DFT results

r2SCAN meta-GGA predicts that Mo2Zr34O37 (Amm2, no. 38) (remark: the magnetic order is undecided) has a largest atomic moment of 0.36 μB, a magnetisation of 0.01 T, a size of the spin polarisation at Fermi level of 37 % and a lead of parallel spins over the best other order of 0.0 meV per magnetic atom. r2SCAN meta-GGA predicts that Ir3Ba2O9 (P-62c, no. 190) (remark: the magnetic order is undecided) has a largest atomic moment of 0.49 μB and a magnetisation of 0.05 T. r2SCAN meta-GGA gives Ba3O8 (P2_1/m, no. 11) (remark: the magnetic order is undecided) a largest atomic moment of 0.34 μB, a magnetisation of 0.12 T and a lead of parallel spins over the best other order of 0.0 meV per magnetic atom. r2SCAN meta-GGA predicts that Zn3Pt10Ni2Ti (P4/mmm, no. 123) has a largest atomic moment of 0.88 μB, a magnetisation of 0.00 T, a size of the spin polarisation at Fermi level of 0.00 % and a lead of parallel spins over the best other order of -6 meV per magnetic atom. r2SCAN meta-GGA predicts that GaMn5N2 (Cmmm, no. 65) has a largest atomic moment of 3.12 μB, a magnetisation of 0.00 T, a size of the spin polarisation at Fermi level of 0.00 % and a lead of parallel spins over the best other order of -116 meV per magnetic atom. r2SCAN meta-GGA gives GaCoSc2 (Amm2, no. 38) (remark: the magnetic order is undecided) a largest atomic moment of 1.38 μB, a magnetisation of 0.11 T, a size of the spin polarisation at Fermi level of 23 % and a lead of parallel spins over the best other order of 2 meV per magnetic atom. r2SCAN meta-GGA predicts that Ir2VO6 (P42/mnm) has a largest atomic moment of 0.94 μB, a magnetisation of 0.00 T, a size of the spin polarisation at Fermi level of 0.00 % and a lead of parallel spins over the best other order of -6 meV per magnetic atom. r2SCAN meta-GGA predicts that BaBe13 (P-3) has a largest atomic moment of 0.05 μB, a magnetisation of 0.01 T and a size of the spin polarisation at Fermi level of 9 %. r2SCAN+U gives copper(II) aluminate (I4_1/amd, no. 141) a largest atomic moment of 0.75 μB, a magnetisation of 0.00 T and a lead of parallel spins over the best other order of -4 meV per magnetic atom. r2SCAN meta-GGA gives FeTb2Si2 (C2/m, no. 12) (remark: 4f moments left out) a largest atomic moment of 2.42 μB, a magnetisation of 0.00 T, a size of the spin polarisation at Fermi level of 0.00 % and a lead of parallel spins over the best other order of -75 meV per magnetic atom. r2SCAN+U predicts that CuCrO4 (Imma) has a largest atomic moment of 0.71 μB, a magnetisation of 0.00 T and a lead of parallel spins over the best other order of -3 meV per magnetic atom. r2SCAN+rVV10 gives TaSi2N4 (P-6m2) (remark: the magnetic order is undecided) a largest atomic moment of 0.29 μB, a magnetisation of 0.13 T, a size of the spin polarisation at Fermi level of 74 % and a lead of parallel spins over the best other order of 0.1 meV per magnetic atom. r2SCAN meta-GGA predicts that Pt5MoSi (P4/mmm, no. 123) has a largest atomic moment of 1.18 μB, a magnetisation of 0.18 T, a size of the spin polarisation at Fermi level of 46 % and a lead of parallel spins over the best other order of 11 meV per magnetic atom. r2SCAN meta-GGA predicts that La5Si4 (P4_12_12, no. 92) (remark: the magnetic order is undecided) has a largest atomic moment of 0.22 μB, a magnetisation of 0.09 T, a size of the spin polarisation at Fermi level of 23 % and a lead of parallel spins over the best other order of 2 meV per magnetic atom. r2SCAN+rVV10 gives Sc30FeGdTe16S32 (Pmm2, no. 25) (remark: the magnetic order is undecided) a largest atomic moment of 6.97 μB, a magnetisation of 0.07 T and a lead of parallel spins over the best other order of 0.0 meV per magnetic atom. r2SCAN+rVV10 gives Bi3Ba5 (P6_3/mcm, no. 193) (remark: the magnetic order is undecided) a largest atomic moment of 0.06 μB and a magnetisation of 0.03 T. r2SCAN meta-GGA predicts that Sn2RuZr3La2 (P4/mmm, no. 123) has a largest atomic moment of 0.73 μB, a magnetisation of 0.00 T, a size of the spin polarisation at Fermi level of 0.00 % and a lead of parallel spins over the best other order of -15 meV per magnetic atom. r2SCAN+rVV10 predicts that Ba3VSe5 (P-3c1) (remark: the magnetic order is undecided) has a largest atomic moment of 2.12 μB, a magnetisation of 0.11 T and a lead of parallel spins over the best other order of 1 meV per magnetic atom. r2SCAN meta-GGA predicts that MgCo8CdB8 (Pmmn) has a largest atomic moment of 0.96 μB, a magnetisation of 0.00 T, a size of the spin polarisation at Fermi level of 0.00 % and a lead of parallel spins over the best other order of -20 meV per magnetic atom. r2SCAN+rVV10 gives Sn6InCd6Ag14GdTe14Se14 (C2, no. 5) (remark: the magnetic order is undecided) a largest atomic moment of 6.98 μB, a magnetisation of 0.05 T and a lead of parallel spins over the best other order of 0.0 meV per magnetic atom. In the lab, CrInO3 (Pnma) shows an ordered moment of 2.5 μB (for Cr, at 1.5 K, by neutron diffraction, on a polycrystal). r2SCAN+U predicts that perovskite CrInO3 has a largest atomic moment of 2.41 μB, a magnetisation of 0.00 T and a lead of parallel spins over the best other order of -17 meV per magnetic atom. r2SCAN meta-GGA predicts that Ni2CuKO6 (Cmcm, no. 63) (remark: the magnetic order is undecided) has a largest atomic moment of 0.99 μB, a magnetisation of 0.18 T and a lead of parallel spins over the best other order of -4 meV per magnetic atom. r2SCAN meta-GGA gives VTiLa2O6 (P2_1/c, no. 14) a largest atomic moment of 1.89 μB, a magnetisation of 0.00 T and a lead of parallel spins over the best other order of -41 meV per magnetic atom. r2SCAN+U gives LiMg2AlV4O8 (I-42d) a largest atomic moment of 2.18 μB, a magnetisation of 0.00 T and a lead of parallel spins over the best other order of -251 meV per magnetic atom.